Calculated properties

crystal, symmetry, functional, V/N [Å3/atom], experiment
BaBiO3, P-1, DFT-PBEsol, 16.7, BaBiO3 (C2/m): volume 16.51 Å³/atom (diffraction)
HfLu2MgTe6, P-31m, r²SCAN+rVV10, 30.8, -
orthorhombic In2O12W3, -, DFT-HSE06, 19.1, volume 18.38 Å³/atom (diffraction)
layered CrLiO2, R-3m, r²SCAN+U, 8.7, volume 8.76 Å³/atom (diffraction)
Cu2S5Si2, Cmc21, r²SCAN+rVV10, 18.7, -
CdCl2H6N2, C2/m, r²SCAN+rVV10, 11.8, -
CuSb, P63/mmc, DFT-PBEsol, 18.8, -
ReSi4Ta, P6422, DFT-r2SCAN, 13.5, -
Bi8Ge3O18, P1, DFT-r2SCAN, 15.1, -
Co2Sn3Te3, R32, r²SCAN+rVV10, 22.6, -
Co2MoSi2Zr, Pmn21, r²SCAN+rVV10, 13.3, -
Pt3Ge2, Cmcm, DFT-r2SCAN, 16.2, Pt3Ge2 (Pnma): volume 15.83 Å³/atom (diffraction)
HfN2Sc, P63/mmc, DFT-r2SCAN, 11.4, -
In3Se4S, P3m1, r²SCAN+rVV10, 25.9, -
Au2Cu9Pd2Sb2Zn3, P-3m1, DFT-r2SCAN, 14.2, -
Cu2Ge2N2SrTh, P4mm, DFT-r2SCAN, 16.2, -
InGaS2, Pmn21, r²SCAN+rVV10, 22.0, -
As7Ni7RhSSe8, P1, DFT-r2SCAN, 16.8, -
AgK2Se4V, Fddd, r²SCAN+rVV10, 28.0, volume 28.67 Å³/atom (diffraction)
Cu15NaOSe24Sn8Te7Zn8, P1, HSEsol, 23.9, -
Mg3Pd13Si2, P4/mmm, DFT-r2SCAN, 15.3, -
CuLiMgS4Si, I-4, DFT-r2SCAN, 19.4, -
NaO3Ti5, P-3m1, DFT-r2SCAN, 12.8, -
B8Hf5PbTl, P3m1, DFT-r2SCAN, 12.8, -
AsCu3S4, R3m, DFT-r2SCAN, 18.7, AsCu3S4 (Pmn21): volume 18.37 Å³/atom (diffraction)
BiPt3Sc2, P4/mmm, DFT-r2SCAN, 19.1, -
Mn2NiO6Ti, R3, r²SCAN+U, 10.0, -
CeN4Zr2, Pnma, DFT-r2SCAN, 13.3, -
GaIrSr2, Amm2, DFT-r2SCAN, 28.3, -
O2Si, I222, r²SCAN+rVV10, 18.6, "O2Si (P3221): volume 12.58 Å³/atom (298 K, diffraction)"
OS2Y2, Pnma, DFT-r2SCAN, 20.0, "OS2Y2 (P21/c): volume 19.20 Å³/atom (293 K, diffraction)"
C2GdKO6, R-3, DFT-r2SCAN, 14.4, -